Q: What does HSEsol give for Cd<sub>7</sub>I<sub>40</sub>Rb<sub>24</sub>Sn in I-4m2?
A: The atomic volume is 43.8 Å³/atom.

Task: estimate the HSE06 hybrid DFT result for scheelite-type AsO<sub>4</sub>Y.
Answer: atomic volume 11.6 Å³/atom
Experiment gives AsO4Y (I41/amd) a volume of 12.40 Å³/atom (diffraction).